tetragonal lithium lanthanum tungstate (I4̄, tetragonal), biaxially strained by -2% in the (001) plane by DFT (PBEsol) → cell length a 5.191 Å, lattice constant c 11.43 Å, density 6.917 g/cm^3, average nearest-neighbor distance ⟨d_NN⟩ 1.904 Å, shortest W–neighbor distance in the first coordination shell 1.798 Å, distance from tungsten to the furthest atom in its first coordination sphere 1.800 Å
orthorhombic Ti₅V₃Si₈ (Cmmm, orthorhombic), ε_[001] = +2%, uniaxial by r2SCAN meta-GGA → cell length a 8.363 Å, lattice constant b 14.87 Å, lattice constant c 3.567 Å, density 4.617 g/cm^3, average nearest-neighbor distance ⟨d_NN⟩ 2.554 Å, shortest Si–neighbor distance in the first coordination shell 2.527 Å
rhombohedral TiTaCN (R3m, rhombohedral) by r2SCAN meta-GGA → cell length a 3.085 Å, lattice constant c 15.20 Å, density 10.13 g/cm^3, average nearest-neighbor distance ⟨d_NN⟩ 2.164 Å
orthorhombic ordered In₀.₈₇₅Al₀.₁₂₅As (Pmm2, orthorhombic) by r2SCAN meta-GGA → cell length a 4.281 Å, lattice constant b 8.566 Å, lattice constant c 12.09 Å, density 5.356 g/cm^3, average nearest-neighbor distance ⟨d_NN⟩ 2.595 Å, shortest As–neighbor distance in the first coordination shell 2.481 Å
Nb6Zn7 (R-3m), -1.5% biaxial strain in the (0001) plane by DFT-LDA → cell length a 4.897 Å, lattice constant c 27.15 Å, density 8.968 g/cm^3, average nearest-neighbor distance ⟨d_NN⟩ 2.549 Å, shortest Zn–neighbor distance in the first coordination shell 2.414 Å, distance from zinc to the furthest atom in its first coordination sphere 2.905 Å
cubic Fe₄C (Pm3̄m, cubic), treated as non-magnetic by DFT-LDA (remark: doubtful) → cell length a 3.602 Å, density 8.364 g/cm^3, average nearest-neighbor distance ⟨d_NN⟩ 1.950 Å
orthorhombic AlB₂N₃ (Fmm2, orthorhombic), 2 GPa by r²SCAN+rVV10 → cell length a 6.093 Å, lattice constant b 8.119 Å, lattice constant c 4.655 Å, density 2.614 g/cm^3, average nearest-neighbor distance ⟨d_NN⟩ 1.508 Å, shortest Al–neighbor distance in the first coordination shell 1.778 Å
monoclinic Ta₃NbAs₃P (C2, monoclinic) by DFT (PBE) → cell length a 4.862 Å, lattice constant b 11.65 Å, lattice constant c 4.859 Å, density 10.75 g/cm^3, average nearest-neighbor distance ⟨d_NN⟩ 2.586 Å, lattice angle β of the conventional cell 90.08 degrees
β-GaSe (P63/mmc), -1.2% biaxial strain in the (0001) plane by PBE+D3(BJ) → cell length a 3.732 Å, lattice constant c 16.06 Å, density 5.098 g/cm^3, average nearest-neighbor distance ⟨d_NN⟩ 2.459 Å, shortest Ga–neighbor distance in the first coordination shell 2.449 Å, distance from gallium to the furthest atom in its first coordination sphere 2.470 Å; vs observed: unstrained GaSe (hexagonal, P63/mmc): a = 3.755, c = 15.94 Å, density = 5.03 g/cm³
Ga2Al3P2As3 (R3m), +3% uniaxial strain along [1-100] by DFT (PBEsol) → cell length a 4.032 Å, lattice constant c 48.10 Å, density 3.805 g/cm^3, average nearest-neighbor distance ⟨d_NN⟩ 2.410 Å, shortest As–neighbor distance in the first coordination shell 2.440 Å, distance from arsenic to the furthest atom in its first coordination sphere 2.465 Å
monoclinic W₂MoReTe₈ (Pm, monoclinic) by PBE+D3(BJ) → cell length a 6.282 Å, lattice constant b 3.451 Å, lattice constant c 13.66 Å, density 9.399 g/cm^3, average nearest-neighbor distance ⟨d_NN⟩ 2.720 Å, lattice angle β of the conventional cell 94.27 degrees
orthorhombic ordered Mg₀.₄Zn₀.₆O (Imm2, orthorhombic), biaxially strained by +1% in the (001) plane by r2SCAN meta-GGA → cell length a 3.261 Å, lattice constant b 16.25 Å, lattice constant c 4.487 Å, density 4.537 g/cm^3, average nearest-neighbor distance ⟨d_NN⟩ 1.970 Å, shortest Mg–neighbor distance in the first coordination shell 1.965 Å
monoclinic TaNb₃V₂C₆ (C2/m, monoclinic), ε_[010] = +1.6%, uniaxial by DFT (PBEsol) → cell length a 10.13 Å, lattice constant b 3.133 Å, lattice constant c 8.686 Å, density 8.440 g/cm^3, average nearest-neighbor distance ⟨d_NN⟩ 2.136 Å, shortest Nb–neighbor distance in the first coordination shell 2.171 Å
monoclinic ordered Sn₀.₂₅Ge₀.₇₅Se (Pm, monoclinic), biaxially strained by -3% in the (001) plane by rev-vdW-DF2 → cell length a 4.284 Å, lattice constant b 3.844 Å, lattice constant c 11.37 Å, density 5.786 g/cm^3, average nearest-neighbor distance ⟨d_NN⟩ 2.610 Å, shortest Sn–neighbor distance in the first coordination shell 2.788 Å
tetragonal ScCd₂VO₆ (P4/mmm, tetragonal) by DFT (PBEsol) → cell length a 3.909 Å, lattice constant c 7.661 Å, density 5.910 g/cm^3, average nearest-neighbor distance ⟨d_NN⟩ 2.030 Å
Cd3CTe (Pmmm), at 2 GPa by DFT (PBE) → cell length a 3.768 Å, lattice constant c 6.985 Å, density 6.931 g/cm^3, average nearest-neighbor distance ⟨d_NN⟩ 2.426 Å, ΔV/V -3.700 %
HfSiO4 (F-43m), -1.2% uniaxial strain along [111] by DFT (PBEsol) → cell length a 8.193 Å, density 3.269 g/cm^3, average nearest-neighbor distance ⟨d_NN⟩ 1.674 Å, shortest O–neighbor distance in the first coordination shell 1.625 Å, distance from oxygen to the furthest atom in its first coordination sphere 1.626 Å, ⟨ε_⊥⟩ 0.457 %; vs observed: unstrained HfSiO4 (hafnon, zircon type, I41/amd): density = 7 g/cm³
trigonal PtNiAl₃ (P3m1, trigonal), ε_[11̄00] = +0.8%, uniaxial by DFT (PBE) → cell length a 4.167 Å, lattice constant c 5.080 Å, density 7.315 g/cm^3, average nearest-neighbor distance ⟨d_NN⟩ 2.488 Å, shortest Al–neighbor distance in the first coordination shell 2.460 Å, distance from aluminum to the furthest atom in its first coordination sphere 3.104 Å
monoclinic Sc₂InGa₃N₆ (Pm, monoclinic), biaxially strained by -1% in the (001) plane by DFT (PBEsol) → cell length a 5.311 Å, lattice constant b 3.082 Å, lattice constant c 7.627 Å, density 6.623 g/cm^3, average nearest-neighbor distance ⟨d_NN⟩ 2.128 Å, shortest Ga–neighbor distance in the first coordination shell 2.068 Å
In6Ga2Te3Se5 (Pm), -2% biaxial strain in the (001) plane by r²SCAN+D3(BJ) → cell length a 6.912 Å, lattice constant b 3.979 Å, lattice constant c 17.41 Å, density 5.570 g/cm^3, average nearest-neighbor distance ⟨d_NN⟩ 2.614 Å, shortest Ga–neighbor distance in the first coordination shell 2.481 Å
tetragonal ZrNbN₂ (P4/mmm, tetragonal) by DFT (PBE) → cell length a 3.187 Å, lattice constant c 4.509 Å, density 7.692 g/cm^3, average nearest-neighbor distance ⟨d_NN⟩ 2.254 Å, shortest N–neighbor distance in the first coordination shell 2.254 Å, distance from nitrogen to the furthest atom in its first coordination sphere 2.254 Å
tetragonal RuNiGa₂ (P4/mmm, tetragonal), 6 GPa by DFT (PBE) → cell length a 3.006 Å, lattice constant c 5.679 Å, density 9.681 g/cm^3, average nearest-neighbor distance ⟨d_NN⟩ 2.549 Å, avg. NN distance at the Ni site (8 neighbors) 2.542 Å
orthorhombic W₂MoO₉ (Cmmm, orthorhombic) by DFT (PBEsol) → cell length a 7.384 Å, lattice constant b 12.77 Å, lattice constant c 3.793 Å, density 5.641 g/cm^3, average nearest-neighbor distance ⟨d_NN⟩ 1.897 Å
trigonal MgB₂F₈ (P3̄m1, trigonal) by PBE+D3(BJ) → cell length a 5.150 Å, density 2.452 g/cm^3, average nearest-neighbor distance ⟨d_NN⟩ 1.457 Å
tetragonal CoZn₃Fe₈O₁₆ (P4̄m2, tetragonal) by PBE+U → cell length a 6.035 Å, lattice constant c 8.538 Å
HgPSe3 (C2/m), +2% biaxial strain in the (001) plane by PBE+D3(BJ) → cell length a 6.738 Å, lattice constant b 11.58 Å, lattice constant c 6.991 Å, density 6.051 g/cm^3, average nearest-neighbor distance ⟨d_NN⟩ 2.330 Å, shortest Se–neighbor distance in the first coordination shell 2.204 Å; vs observed: unstrained HgPSe3 (monoclinic, C2/c): density = 6.2 g/cm³ (calculated from X-ray cell)
2H graphite (carbon) by rev-vdW-DF2 → cell length a 2.465 Å, lattice constant c 6.574 Å, density 2.306 g/cm^3, average nearest-neighbor distance ⟨d_NN⟩ 1.423 Å, minimum nearest-neighbour distance for C 1.423 Å; vs observed: a = 2.46, c = 6.69 Å (graphite, 293 K), density = 3.51 g/cm³ (lonsdaleite)
orthorhombic SrLuNi₄O₇ (Cmc2₁, orthorhombic) by PBE+U → cell length a 6.234 Å, lattice constant b 10.59 Å, lattice constant c 10.34 Å
rock salt germanium selenide (Fm3̄m, cubic) by DFT (PBEsol) → cell length a 5.553 Å, density 5.880 g/cm^3, average nearest-neighbor distance ⟨d_NN⟩ 2.777 Å, shortest Ge–neighbor distance in the first coordination shell 2.777 Å, distance from germanium to the furthest atom in its first coordination sphere 2.777 Å; vs observed: a = 5.73 Å (high-temperature cubic B1); GeSe (orthorhombic, Pnma): density = 5.52 g/cm³
orthorhombic lithium iron phosphate (Pnma, orthorhombic) by DFT (PBEsol) → cell length a 10.23 Å, lattice constant b 5.963 Å, lattice constant c 4.680 Å, density 3.670 g/cm^3, average nearest-neighbor distance ⟨d_NN⟩ 1.695 Å; vs observed: a = 10.336, b = 6.007, c = 4.695 Å (powder X-ray diffraction, on the paper's own axes), density = 3.6 g/cm³ (triphylite)
orthorhombic HfNb₃O₈ (Pmmm, orthorhombic), biaxially strained by -0.8% in the (001) plane by r2SCAN meta-GGA → cell length a 2.997 Å, lattice constant b 6.810 Å, lattice constant c 6.968 Å, density 6.834 g/cm^3, average nearest-neighbor distance ⟨d_NN⟩ 2.020 Å, shortest Hf–neighbor distance in the first coordination shell 2.041 Å
monoclinic ordered Hf₀.₅Ti₀.₅O₂ (C2/m, monoclinic), ε_[010] = -1.5%, uniaxial by DFT (PBEsol) → cell length a 10.90 Å, lattice constant b 3.859 Å, lattice constant c 7.703 Å, density 6.361 g/cm^3, average nearest-neighbor distance ⟨d_NN⟩ 1.947 Å, shortest Ti–neighbor distance in the first coordination shell 1.887 Å; vs observed: unstrained Hf0.5Ti0.5O2 (Pbcn): density = 7.21 g/cm³